When ferroelectric orthorhombic zirconium oxide (+4.5% shear strain between [010] and [100]) is calculated with HSE06+BSE, the refractive index at 589 nm including excitonic effects is 2.341. When unstrained ZrO2 (phase not stated) is measured, the refractive index is 2.2 (average index).
We ran HSE06+BSE on normal spinel magnesium aluminum oxide (-1.5% biaxial strain in the (110) plane) and found that its refractive index at 589 nm including excitonic effects is 1.802. In experiments on unstrained MgAl2O4 (spinel, Fd-3m), the refractive index is 1.72 (visible light).
When Al2MgGeO6 [P-3m1] (-2.4% biaxial strain in the (0001) plane, other dimensions held) is calculated with G0W0+BSE, the refractive index at 589 nm including excitonic effects is 1.690.
When PbHOBr [P63mc] is calculated with HSE06+BSE, the refractive index at 589 nm including excitonic effects is 2.524.
We ran HSE06+BSE on lead ferrotantalate [Pmm2] (+1% uniaxial strain along [001]) (remark: not the ground state) and found that its refractive index at 589 nm including excitonic effects is 2.407.
When HfBa2O4 [I4/mmm] (at 15 GPa) is calculated with HSE06+BSE, the refractive index at 589 nm including excitonic effects is 2.164.
We ran HSE06+BSE on Sn2CaO5 [C2/c] and found that its refractive index at 589 nm including excitonic effects is 1.999.
We ran HSE06+BSE on γ-magnesium orthogermanate (at 2.5 GPa) and found that its refractive index at 589 nm including excitonic effects is 1.832. As measured, Mg2GeO4 (Fd-3m) at ambient pressure has a refractive index of 1.769 (powder, at 589 nm, grain immersion in white light).
We ran HSE06+BSE on Tl2Ti2O7 [C2/m] and found that its refractive index at 589 nm including excitonic effects is 2.361.
When langasite-type SnGa5La3O14 (-2% biaxial strain in the (0001) plane) is calculated with HSE06+BSE, the refractive index at 589 nm including excitonic effects is 1.990.
When MgSr2O2I2 [C2/m] (+2% biaxial strain in the (001) plane) is calculated with HSE06+BSE, the refractive index at 589 nm including excitonic effects is 2.176.
We ran HSE06+BSE on Mg6GeO8 [Fm-3m] (+1.6% biaxial strain in the (001) plane, other dimensions held) and found that its refractive index at 589 nm including excitonic effects is 1.831.
When spinel cadmium gallium oxide [Fd-3m] (at 4 GPa) is calculated with G0W0+BSE, the refractive index at 589 nm including excitonic effects is 2.131.
We ran HSE06+BSE on GaScN2 [P-3m1] and found that its refractive index at 589 nm including excitonic effects is 2.703.
When C6H11NO2 [P-1] (+1.5% uniaxial strain along [010]) is calculated with HSE06+BSE, the refractive index at 589 nm including excitonic effects is 1.690.
We ran G0W0+BSE on Hf3ZrO8 [Amm2] (+3% biaxial strain in the (001) plane) and found that its refractive index at 589 nm including excitonic effects is 2.225.